First-principles data

Sc2O3 (scandium oxide) in R-3c, no. 167 by DFT-r2SCAN => average volume per atom 11.7 Å³ per atom [experimental value: Sc2O3 (Ia-3): volume 11.89 Å³/atom (296 K, diffraction)]
CsZrF5 in P4/m by r2SCAN+rVV10 => average volume per atom 20.4 Å³ per atom
intermetallic LiTiPtIn in F-43m, no. 216 by DFT-r2SCAN => average volume per atom 15.8 Å³ per atom
Li2CoAl2Si (lithium cobalt aluminum silicide) in P-3m1, no. 164 by DFT-r2SCAN => average volume per atom 12.3 Å³ per atom
CsInSBr2 in Cmce, no. 64 by r2SCAN+rVV10 => average volume per atom 34.5 Å³ per atom
intermetallic TaPdPt2 in Pmmn, no. 59 by DFT-r2SCAN => average volume per atom 15.4 Å³ per atom
Sr2PbO3 (strontium lead oxide) in P-3m1, no. 164 by DFT-r2SCAN => average volume per atom 17.4 Å³ per atom
Ba2Si2HF in R3m by DFT-r2SCAN => average volume per atom 22.9 Å³ per atom
alpha-Na3PO4 in P-421c, no. 114 by DFT-r2SCAN => average volume per atom 12.2 Å³ per atom
simple cubic Bi by DFT-r2SCAN => average volume per atom 34.4 Å³ per atom [experimental value: Bi (R-3m): volume 34.99 Å³/atom (4 K, diffraction)]
cubic perovskite KBiO3 in Pm-3m by DFT-r2SCAN => average volume per atom 14.8 Å³ per atom
Zr6CoIn2 in P-62m by DFT-r2SCAN => average volume per atom 21.6 Å³ per atom
SrTaN2 in P4/nmm by DFT-r2SCAN => average volume per atom 15.8 Å³ per atom
KTaO2 (potassium tantalum oxide) in P-6m2, no. 187 by r2SCAN+rVV10 => average volume per atom 12.4 Å³ per atom
LaScS3 (lanthanum scandium sulfide) in Pnma, no. 62 by r2SCAN+rVV10 => average volume per atom 22.6 Å³ per atom
intermetallic Lu2Y3In3 in P63/mcm, no. 193 by DFT-r2SCAN => average volume per atom 28.2 Å³ per atom
NiBi6Br (nickel bismuth bromide) in Cm, no. 8 by r2SCAN+rVV10 => average volume per atom 31.5 Å³ per atom
YSe2 in P4/nmm by r2SCAN+rVV10 => average volume per atom 22.7 Å³ per atom
BaPb2Sb2As2 in R-3m, no. 166 by DFT-r2SCAN => average volume per atom 32.4 Å³ per atom
Ti5Te4 in I4/m by r2SCAN+rVV10 => average volume per atom 21.8 Å³ per atom [experimental value: volume 21.65 Å³/atom (diffraction)]
LiCaSBr in P4/nmm, no. 129 by DFT-r2SCAN => average volume per atom 22.2 Å³ per atom
ZnInGeN3 in P21 by DFT-r2SCAN => average volume per atom 12.7 Å³ per atom
intermetallic Rb2AuTl in Fm-3m, no. 225 by DFT-PBEsol => average volume per atom 36.1 Å³ per atom
InAl2N3 in Cmc21 by r2SCAN+rVV10 => average volume per atom 11.8 Å³ per atom
Cu5Te2Br in Pnma, no. 62 by DFT-r2SCAN => average volume per atom 19.3 Å³ per atom
BaZrGe3O9 in P-6c2, no. 188 by DFT-r2SCAN => average volume per atom 15.7 Å³ per atom
RbNaSO4 in Cm by r2SCAN+rVV10 => average volume per atom 15.5 Å³ per atom
Na3(SH)(SeH)2 in Cm, no. 8 by r2SCAN+rVV10 => average volume per atom 18.1 Å³ per atom
SnNbSe2 (tin niobium selenide) in P-6m2, no. 187 by r2SCAN+rVV10 => average volume per atom 23.4 Å³ per atom
RbAsSe2 in Pbcm, no. 57 by r2SCAN+rVV10 => average volume per atom 31.1 Å³ per atom [experimental value: RbAsSe2 (C2/c): volume 32.94 Å³/atom (diffraction)]
intermetallic RaPb3 in P63/mmc, no. 194 by DFT-PBEsol => average volume per atom 34.6 Å³ per atom
NaHS in R3m, no. 160 by DFT-r2SCAN => average volume per atom 16.8 Å³ per atom